Calculated properties

We ran PBEsol on tetragonal yttrium orthovanadate (YVO4) [I41/amd, No. 141] and found that its arithmetic mean of the Voigt and Reuss shear moduli is 50.70 GPa, its Young's modulus (Voigt–Reuss–Hill average) is 135.5 GPa, its elastic modulus C11 is 248.2 GPa, its elastic modulus C12 is 50.71 GPa and its elastic modulus C13 is 87.29 GPa. When it is measured, the Young's modulus is 133 GPa, the C11 is 244.5 GPa (zircon, 300 K, ultrasonic), the C12 is 48.9 GPa and the C13 is 81.2 GPa. We ran PET-OMat-S (machine-learned potential) on rhombohedral Sc4PtAg2Ga [R-3m, No. 166] and found that its arithmetic mean of the Voigt and Reuss shear moduli is 35.00 GPa, its Young's modulus (Voigt–Reuss–Hill average) is 93.11 GPa, its elastic modulus C11 is 145.3 GPa, its elastic modulus C12 is 71.21 GPa, its elastic modulus C13 is 57.04 GPa and its elastic modulus C33 is 160.2 GPa. We ran PET-OMat-S (machine-learned potential) on orthorhombic Co3Ni3Pd2 [Pmmm, No. 47] and found that its arithmetic mean of the Voigt and Reuss shear moduli is 79.36 GPa, its Young's modulus (Voigt–Reuss–Hill average) is 206.6 GPa, its Poisson's ratio νH in the Hill approximation is 0.302, its longitudinal wave velocity of the polycrystalline aggregate is 5.358 km s⁻¹, its polycrystalline transverse sound velocity is 2.855 km s⁻¹ and its Debye temperature derived from elastic moduli is 414.1 K. We ran SevenNet-l3i5 (machine-learned potential) on orthorhombic LaBi2 [Pnma, No. 62] and found that its arithmetic mean of the Voigt and Reuss shear moduli is 13.20 GPa, its Young's modulus (Voigt–Reuss–Hill average) is 36.44 GPa, its energy relative to the Cmcm phase is 8.34 meV/atom, its Poisson's ratio νH in the Hill approximation is 0.380, its longitudinal wave velocity of the polycrystalline aggregate is 2.675 km s⁻¹ and its polycrystalline transverse sound velocity is 1.177 km s⁻¹. We ran EAM (force field) on monoclinic FePt4Ni2Pd [Pm, No. 6] and found that its arithmetic mean of the Voigt and Reuss shear moduli is 62.85 GPa, its Young's modulus (Voigt–Reuss–Hill average) is 172.7 GPa, its Poisson's ratio νH in the Hill approximation is 0.374, its longitudinal wave velocity of the polycrystalline aggregate is 4.347 km s⁻¹, its polycrystalline transverse sound velocity is 1.953 km s⁻¹ and its Debye temperature derived from elastic moduli is 276.4 K. We ran PET-OMat-S (machine-learned potential) on monoclinic Y5ScSb6 [C2/m, No. 12] and found that its arithmetic mean of the Voigt and Reuss shear moduli is 31.02 GPa, its Young's modulus (Voigt–Reuss–Hill average) is 79.01 GPa, its Poisson's ratio νH in the Hill approximation is 0.274, its longitudinal wave velocity of the polycrystalline aggregate is 4.149 km s⁻¹, its polycrystalline transverse sound velocity is 2.316 km s⁻¹ and its Debye temperature derived from elastic moduli is 249.3 K. When cubic HfCu4Zn [F-43m, No. 216] is calculated with PET-OMat-S (machine-learned potential), the arithmetic mean of the Voigt and Reuss shear moduli is 56.39 GPa, the Young's modulus (Voigt–Reuss–Hill average) is 148.2 GPa, the elastic modulus C11 is 183.4 GPa, the elastic modulus C12 is 107.1 GPa, the elastic modulus C44 is 73.25 GPa and the Poisson's ratio νH in the Hill approximation is 0.314. We ran PBEsol on rhombohedral MnPt7 [R-3m, No. 166] and found that its arithmetic mean of the Voigt and Reuss shear moduli is 86.33 GPa, its Young's modulus (Voigt–Reuss–Hill average) is 233.7 GPa, its elastic modulus C11 is 392.7 GPa, its elastic modulus C12 is 211.4 GPa, its elastic modulus C13 is 196.2 GPa and its elastic modulus C33 is 399.4 GPa.